Computed values

| crystal | space group | system | theory | remark | result | lab value |
|---|---|---|---|---|---|---|
| Cs2SiF6 | Fm-3m | - | r²SCAN | - | average electron effective mass 0.52 mₑ | - |
| ScHfMn4 | P4/mmm | - | PET-OMat-S (machine-learned potential) | - | formation energy per atom -0.01 eV atom⁻¹ | - |
| Ti2PdAuGa4 | Amm2 | - | GGA-PBEsol | - | electronic density of states near the Fermi level (within about 0.2 eV) 0.700 states/eV per atom | - |
| Sr2PdH4 | I4/mmm | - | rSCAN | doubtful: it includes the strain energy of another functional's geometry | formation energy per atom -0.63 eV atom⁻¹ | - |
| Al7PAs6 | R3m | (0001) biaxial strain, ε = +2% | r²SCAN | - | average volume per atom 23.2 Å³/atom | - |
| MgCd2Y3Au2Ag | Amm2 | Amm2 order with 67% unlike pairs | r²SCAN | - | electronic density of states near the Fermi level (within about 0.4 eV) 0.635 states/eV per atom | - |
| alpha-WB | - | - | r²SCAN | - | electronic density of states near the Fermi level (within about 0.2 eV) 0.279 states/eV per atom; Hill-averaged shear modulus GH 221.7 GPa; E_Hill 552.1 GPa; c11 599.5 GPa; c12 236.9 GPa; c13 240.3 GPa | WB (β, orthorhombic Bf CrB-type, Cmcm): Young's modulus 608 GPa |
| Cu2HgSnSe2Te2 | P1 | P1-ordered, unlike-pair fraction 50% | r²SCAN | - | formation energy per atom -0.21 eV atom⁻¹ | - |
| PdCo2Pt5Ni2 | P2/m | uniaxial strain ∥ [100]: +1% | GGA-PBEsol | - | net spin moment 0.70 Bohr magnetons per atom | - |
| CaPO3 | R-3 | - | GGA-PBEsol | without LO-TO splitting | highest Γ-point phonon frequency 703 cm⁻¹ | - |
| ScIn3S6 | R-3 | (10-10) biaxial strain, ε = -0.5% | r²SCAN | doubtful | mh* (harmonic average over directions) 0.935 mₑ | - |
| ordered Ge3Sn0.5Si1.5C3 | Pm | - | r²SCAN | - | mh* (harmonic average over directions) 0.412 mₑ | - |
| Sr3C | Cmme | - | N12 | - | average volume per atom 35.8 Å³/atom | - |
| ordered Mg0.5Cd0.5Se0.5Te0.5 | R3m | (10-10) biaxial strain, ε = +2% | HLE17 | - | calculated energy band gap 1.62 eV | - |
| Hf3Fe | P4/mmm | - | r²SCAN | - | formation energy per atom -0.02 eV atom⁻¹ | - |
| Fe2Mo | P63/mmc | - | WC | doubtful | electronic density of states near the Fermi level (within about 0.4 eV) 1.182 states/eV per atom; spin polarisation near the Fermi level 10.79 %; maximum spin magnetic moment on a single atom 1.065 μB | - |
| Sr3Ru2O7 | I4/mmm | +2% biaxial strain in the (110) plane | GGA-PBEsol | doubtful | average volume per atom 13.0 Å³/atom | unstrained Sr3Ru2O7 (I4/mmm): volume 12.96 Å³/atom (diffraction) |
| FeSn4 | P4/mcc | (001) biaxial strain, ε = +1% | GGA-PBEsol | doubtful | energy difference ΔE with respect to the unstrained lattice 1.471 meV/atom | - |
| SrZn2InGe | I4mm | on the lattice of SrMg2InGe | r²SCAN | - | average nearest-neighbor distance ⟨dNN⟩ 2.902 Å; mean Zn-site bond distance (CN = 8) 3.006 Å | - |
| Ti2Co3Ag2 | R3m | - | r²SCAN | - | net spin moment 0.71 Bohr magnetons per atom | - |
| Mn2NiPdAl4 | Pmmm | (001) biaxial strain, ε = +1.5% | GGA-PBEsol | - | lattice parameter along the a axis 2.859 Å; b-axis lattice constant 6.500 Å; c lattice constant 11.17 Å; ρ 6.128 g/cm3; average nearest-neighbor distance ⟨dNN⟩ 2.546 Å; distance from manganese to the closest atom in its first coordination shell 2.559 Å | - |
| AgIn | Pm-3m | - | PBEsol+D3(BJ) | - | electronic density of states near the Fermi level (within about 0.2 eV) 0.402 states/eV per atom; average electron speed at the Fermi level 11.69 10⁵ m/s | - |
| ilmenite-type MgGeO3 | R-3 | uniaxial strain ∥ [0001]: -0.5% | GGA-PBEsol | - | average electron effective mass 0.33 mₑ | - |
| Sr2TeSe2 | I4/mmm | pressure: 1 GPa | LAK | - | average electron effective mass 0.34 mₑ | - |